Q: What does DFT (PBE) give for a thin film exposing the (11-20) face of TaC (around 8 angstroms thick, outermost tantalum swapped out for vanadium)?
A: The calculated energy gap is 0.00 eV.

Q: What does HSE06@PBE give for a nanosheet of AuBr [P42/ncm] (1 layer thick)?
A: The calculated energy gap is 2.92 eV.

Q: What does PBE+D3(BJ) give for a nanosheet of HfSnS4 [C2/m] (1 layer thick)?
A: The calculated energy gap is 0.33 eV.

Q: What does PBE0 give for InAlO3 [R32]?
A: The calculated energy gap is 4.69 eV.

Q: What does DFT (PBE) give for the (110) Mn2GaAl surface [Pmmm] (13.0 Å thick film)?
A: The calculated energy gap is 0.00 eV.

Q: What does DFT (PBE) give for the (110) surface of zinc-blende SiGe [F-43m] (7.9 Å film, hydrogen-capped)?
A: The calculated energy gap is 1.33 eV.
When Si0.5Ge0.5 (alloy, amorphous) is measured, the optical gap is 1.45 eV (film, hydrogenated a-Si,Ge:H, about 50 at.% Ge, glow discharge, Tauc plot).

Q: What does HSE06@PBE give for a sheet of Sn2SSe [Pmc21] (2 layers)?
A: The calculated energy gap is 1.40 eV.

Q: What does DFT (PBEsol) give for a (10-10) film of Sc2AlN3 (about 8 Å thick ({211} on the underlying cubic axes), with Ga for the outermost Sc) (remark: doubtful: the gap is so narrow that the bands may be crossed or inverted)?
A: The calculated energy gap is 0.10 eV.

Task: estimate the PBE0@PBE result for the (11-20) hexagonal La2O2S surface (10.2 Å thick film).
Answer: calculated energy gap 4.39 eV

Task: estimate the PBEsol+D3 result for the (11-20) InGaAsSb surface [R3m] (6.6 Å thick film).
Answer: calculated energy gap 0.22 eV

Q: What does revPBE+D3(BJ) give for α-NaH2N [Fddd] (remark: doubtful: it relaxed to a cell whose proportions differ from the given one's by over 8%)?
A: The calculated energy gap is 2.17 eV.

Q: What does DFT (PBEsol) give for the (010) CsRbCu2O4 surface [Amm2] (7.6 Å thick film) (remark: doubtful)?
A: The calculated energy gap is 0.25 eV.

Q: What does DFT (PBE) give for RuCu [R-3m]?
A: The calculated energy gap is 0.00 eV.

Task: estimate the rev-vdW-DF2 result for a sheet of TiS2 [P63/mmc] (2 layers).
Answer: calculated energy gap 0.40 eV
In the lab, TiS2 (P-3m1) shows a band gap of 1.0 eV (film, 1 layer, ARPES).

Task: estimate the DFT-LDA result for the (110) zincblende GaSb surface [F-43m] (6.6 Å thick film) (remark: doubtful: the gap is so narrow that the bands may be crossed or inverted).
Answer: calculated energy gap 0.07 eV
When bulk GaSb (zincblende, F-43m) is measured, the band gap is 0.81 eV (4 K).

Q: What does PBE+D4 give for In6AsP2Sb3 [P31m]?
A: The calculated energy gap is 0.00 eV.